First-principles data

The (001) surface of ZrTiO4 (C2/m) (21.7 Å film) was studied in WC (remark: doubtful: it includes the strain energy of another functional's geometry), where its surface energy equals 1.4 J/m².
Within r2SCAN meta-GGA, Cd substituting for Ni (site 1 of 2) in α-NiMoO4 (C2/m) (1 in 4) is found to have a net spin moment of the cell of 6 μB and a largest spin moment on one atom of 1.669 μB.
Within PBEsol+SOC, the (001) surface of Ba2CoN2 (I4/mmm) (6.3 Å film) is found to have a net moment of 0.2 μB per atom.
Within GGA-PBEsol, a neutral Ti vacancy (V_Ti) in hexagonal TiCuAl (P-6m2, No. 187) (relative to the pure elements, supercell of 36 atoms) is found to have a defect formation energy of 2.7 eV.
monoclinic Ge2SeTe (Cm, No. 8) was studied in GW (G0W0@PBE), where its computed band gap equals 0.6 eV.
A neutral Sn-on-Se antisite (Sn_Se) in tetragonal LaSnSe (I4/mmm, No. 139) (relative to the pure elements, supercell of 30 atoms) was studied in HSE06 hybrid DFT (remark: doubtful: it includes the strain energy of another functional's geometry), where its defect formation energy equals 1.8 eV.
Ta-site Sb (Sb_Ta) in L21 TaCo2Al (1 out of 8) was studied in r2SCAN meta-GGA, where its lattice constant a equals 5.930 Å, its mean distance from the doped site to its 8 nearest neighbours equals 2.582 Å and its change in volume per atom equals 0.473 %.
The (101) surface of Hf5Ru4In (P4/mmm) (9.4 Å film) was studied in r2SCAN meta-GGA, where its mean distance to the nearest neighbour equals 2.692 Å, its distance between the film's outermost nuclei equals 8.428 Å and its shortest distance between two atoms equals 2.515 Å.
Se substituting for S in AgCNS (Pnnm) (25% Se) was studied in HSE06 hybrid DFT, where its computed widest gap near the Fermi level equals 3.213 eV and its computed gap between filled and empty levels equals 3.213 eV. In experiments on AgCNS (C2/c), the band gap is 3.4 eV (powder, nanostructure, diffuse reflectance).
Within MEAM (force field), the (110) surface of Mn3Co (Fm-3m) (6.0 Å film) is found to have a surface energy of 1.6 J/m².
A neutral Se vacancy (V_Se) in tetragonal In4Sb3Se (I-42m, No. 121) (supercell size: 32 atoms) was studied in rMS-RPBEl, where its density of states within about 0.4 eV of the Fermi level equals 0.168 states/eV per atom.
Within r2SCAN meta-GGA, a neutral Fe-on-Co antisite in CuFeCo4Se8 (I-4m2) (28-atom cell) (remark: not the ground state; doubtful: the cell may not be fully relaxed) is found to have a mean outward shift of the defect site's first shell of neighbours of 0.035 Å and a largest shift of a host atom of 0.044 Å.